ZnMgSi2Sb2P2 (space group #5) by HSE06 => theoretical VBM–CBM gap 1.08 eV
AlInMn2 (space group #123), on the lattice of Mn2InGa by PBEsol+SOC => theoretical VBM–CBM gap 0.00 eV
NbCsRb2Se4 (space group #121) by SG4 => theoretical VBM–CBM gap 2.15 eV
W2TiC2 (space group #71) by HSE12s+SOC => theoretical VBM–CBM gap 0.00 eV
AlGa4As3N2 (space group #5), at 4 GPa by HSE06 => theoretical VBM–CBM gap 1.44 eV
Ti2BaN3 (space group #71), on the lattice of CaTi2N3 by HSE03 => theoretical VBM–CBM gap 0.00 eV
BiIn2SbS6 (space group #31) by RS-DDH => theoretical VBM–CBM gap 2.32 eV
In3Na3SeS5 (space group #157), at 0.5 GPa by TASK => theoretical VBM–CBM gap 3.02 eV
SiGe (space group #24) by HSE06 => theoretical VBM–CBM gap 0.97 eV; vs lab value: Si0.5Ge0.5 (alloy, amorphous): optical gap = 1.45 eV (film, hydrogenated a-Si,Ge:H, about 50 at.% Ge, glow discharge, Tauc plot)
MgZn3S3Te (space group P3m1) by r²SCAN0 => theoretical VBM–CBM gap 2.44 eV
hafnon (HfSiO4), at 10 GPa by HSE06 => theoretical VBM–CBM gap 6.99 eV; vs lab value: HfSiO4 (amorphous) at ambient pressure: band gap = 6.0 eV
Zn3HgSn2Te6 (space group #156) by GLLB-SC => theoretical VBM–CBM gap 0.45 eV
MoWGe4 (space group #12) by HSE03 => theoretical VBM–CBM gap 0.00 eV
AgKSe (space group #63) by r²SCAN+SOC => theoretical VBM–CBM gap 2.04 eV
Bi2OS2 (space group P4/nmm), +3% biaxial strain in the (001) plane by HSE06+D3 => theoretical VBM–CBM gap 1.31 eV; vs lab value: Bi2OS2 (P4/nmm): optical gap = 0.99 eV (from a Tauc plot that assumes a direct transition, at an unstated temperature, by diffuse reflectance, on a powder)
L21 AlRu2Nb, +1.5% biaxial strain in the (001) plane, other dimensions held by HSE06 (remark: doubtful) => theoretical VBM–CBM gap 0.29 eV
HgZn2Pb3Te6 (space group #12) by HSE06 => theoretical VBM–CBM gap 0.00 eV
Li3PTeSe3 (space group #8), +1.5% biaxial strain in the (100) plane by LAK => theoretical VBM–CBM gap 2.10 eV
AuPS2 (space group #8) by HSE06+D3(BJ) => theoretical VBM–CBM gap 1.01 eV
NiTiZrSi3 (space group #38) by HSE06 => theoretical VBM–CBM gap 0.00 eV
LaCaCsCl6 (space group #149), on the lattice of CsCaLaBr6 by HSE06 => theoretical VBM–CBM gap 6.62 eV
ZnCdMg2Se4 (space group #8), +0.8% biaxial strain in the (001) plane by HSE06 => theoretical VBM–CBM gap 2.60 eV
HgMg4SeTe4 (space group #82) by MS0 => theoretical VBM–CBM gap 2.21 eV
Cd2Be2STe3 (space group #115) by HSE06 => theoretical VBM–CBM gap 1.79 eV